trigonal Bi5Sn3Tb (P3m1) by r²SCAN+rVV10 -> density ρ 8.33 g/cm3, energy relative to competing phases 79 meV per atom, DOS at the Fermi level 0.15 per eV per atom
monoclinic Cr4Cu8Ge7O24 (P2/m) by HSE06 -> computed electronic band gap 1.79 eV
monoclinic Fe3Li2N3 (Cm) by r2SCAN -> density ρ 4.68 g/cm3, energy relative to competing phases 157 meV per atom, E_coh per atom 4.13 eV per atom, DOS at the Fermi level 0.28 per eV per atom
monoclinic Ti3AlN5 (Cm) by r2SCAN -> V/N 10.6 Å³ per atom
orthorhombic La2TeO6 (P2_12_12_1) by the learned potential PET-MAD, at its own relaxed structure and not DFT's -> equilibrium volume predicted by a machine-learned interatomic potential 15.31 Å³ per atom, ML-potential energy of formation for structures optimised with the same potential -2.698 eV per atom, formation energy with respect to competing phases, with relaxations and energies from the same ML interatomic potential 28 meV per atom
trigonal SnFe2Ge (P-3m1) by r2SCAN (remark: the magnetic order is undecided) -> max. atomic moment 2.60 Bohr magnetons, magnetization 0.49 T, spin polarization ratio at the Fermi energy (absolute value) 13 %, min(E_non-FM) − E_FM -4 meV per magnetic atom
monoclinic Mn3SrO4 (P2_1) by r²SCAN+U -> density ρ 5.14 g/cm3
tetragonal Hg2Mn4Sr2BaAs4 (I4/mmm) by r2SCAN -> G 18 GPa, elastic modulus 47 GPa
Cs4TeS (P4/mmm) by r2SCAN -> V/N 52.2 Å³ per atom
monoclinic ThC (Cm) by r2SCAN -> formation energy -0.38 eV per atom [observed: ThC (Fm-3m): formation enthalpy -29.6 kcal/mol, or -0.642 eV/atom (298.15 K, combustion calorimetry)]
tetragonal Ti7Si3 (I4) by r2SCAN -> net magnetic moment μ 0.00 μB per atom
monoclinic Cu5Ca2O7 (P2/m) by r²SCAN+U+rVV10 -> K_0 120 GPa
TiCrMnC (P4/nmm) by PBEsol -> formation energy -0.38 eV per atom
orthorhombic Bi (Cmce) by r²SCAN+rVV10 -> net magnetic moment μ 0.00 μB per atom
K2BaMnFe2O6 (I-42d) by r²SCAN+U -> V/N 16.1 Å³ per atom
rhombohedral HoOF by r²SCAN+rVV10 -> K_0 163 GPa
cubic MnF3 (Pm-3m) by r2SCAN -> V/N 14.0 Å³ per atom [observed: MnF3 (C2/c): volume 12.55 Å³/atom (diffraction)]
tetragonal SnCrV (P4/nmm) by r2SCAN -> density ρ 7.26 g/cm3, E_coh per atom 3.80 eV per atom, DOS at the Fermi level 0.379 per eV per atom
monoclinic VCu2O3 (P2_1) by r²SCAN+U -> V/N 11.2 Å³ per atom
tetragonal Co2LuCaC2 (P-4m2) by r2SCAN -> max. atomic moment 1.45 Bohr magnetons, magnetization 0.00 T, spin polarization ratio at the Fermi energy (absolute value) 0.00 %, min(E_non-FM) − E_FM -59.4 meV per magnetic atom
tetragonal Pd13Co2Ti2Hf3 (P4/mmm) by r2SCAN -> K_0 191 GPa
cubic Sn5Be4As4 (F-43m) by r2SCAN -> computed electronic band gap 1.47 eV
hexagonal AlTc7 (P-6m2), spin-unpolarized by r2SCAN -> V/N 14.2 Å³ per atom
Fe3Co2Ga3 (R3m) by r2SCAN -> net magnetic moment μ 1.24 μB per atom
tetragonal Ga4PdCr6 (P4/mmm) by r2SCAN -> K_0 96 GPa
triclinic Ga4Fe4MnCd3S16 (P1) by r2SCAN -> V/N 22.4 Å³ per atom
monoclinic B24C3O2 (Cm) by diffusion Monte Carlo on cohesion (with LDA's fixed nodes) -> E_coh (DMC) 6.40 eV per atom
α-Cu2BaS2 by HSE06 -> computed electronic band gap 2.07 eV [observed: band gap 2.3 eV (α)]
Ni2VGe (P63/mmc), (10-12) surface by r2SCAN -> γ_surf 1.78 J m⁻²
tetragonal V2TaC2 (I4/mmm) by r2SCAN -> V/N 10.9 Å³ per atom
rhombohedral Au3Sc2P4 (R-3m) by r²SCAN+rVV10 -> formation energy -0.56 eV per atom
hexagonal HfCuO3 (P6_3/mmc) by r²SCAN+U -> max. atomic moment 0.65 Bohr magnetons, magnetization 0.00 T, min(E_non-FM) − E_FM -7 meV per magnetic atom